First-principles data

1. HfCo2Si2 (I4/mmm), substitutional Bi on the Si site, 25% Bi doping: PBEsol a 3.796 Å, lattice constant c 10.04 Å, mean dopant–neighbour distance over the 5 closest atoms 2.507 Å, per-atom volume change ΔV/V0 11.52 %
2. Ga2AuLa (R-3m), substitutional In on the Ga site, on 1 of 16 sublattice sites: r2SCAN a 4.373 Å, lattice constant c 16.29 Å, mean dopant–neighbour distance over the 10 closest atoms 3.069 Å, per-atom volume change ΔV/V0 1.199 %
3. manganese diboride (P6/mmm): PBEsol a 2.987 Å, lattice constant c 2.882 Å [measured: a = 3.006, c = 3.037 Å (powder X-ray diffraction)]
4. InTi3N (C2/m): r2SCAN a 9.874 Å, unit-cell parameter b 4.148 Å, lattice constant c 8.099 Å